Simulation summary

double perovskite La2MnNiO6 (P21/c, no. 14); r2SCAN+rVV10; volume 11.5 Å³ per atom
PbCdOCl2 (P21/c, no. 14); r2SCAN+rVV10; volume 22.2 Å³ per atom
HfZr2PtAu2Al3 (Amm2, no. 38); PBEsol; volume 17.8 Å³ per atom
Sc4AsP2Se (P4/mmm, no. 123); HSE06; volume 19.4 Å³ per atom
BaSr3O8 (Immm); r2SCAN; volume 14.6 Å³ per atom
TaNb3W5 (Imm2); r2SCAN; volume 16.7 Å³ per atom
LiCu2AgZrSe4 (P-42m, no. 111); HSE06; volume 23.6 Å³ per atom
Mg2Cd3S4Te (R3m, no. 160); PBEsol; volume 25.7 Å³ per atom
PdTl2 (I4/mcm, no. 140); PBEsol; volume 21.7 Å³ per atom [lab value: volume = 21.58 Å³/atom (diffraction)]
Nb2RhAl3 (P63/mmc, no. 194); HSE06; volume 15.3 Å³ per atom
niobium disulfide (P42/mnm, no. 136); PBEsol; volume 19.8 Å³ per atom
Mn2ZrGe2 (I4/mmm, no. 139); PET-OMat-S (machine-learned potential); volume 15.6 Å³ per atom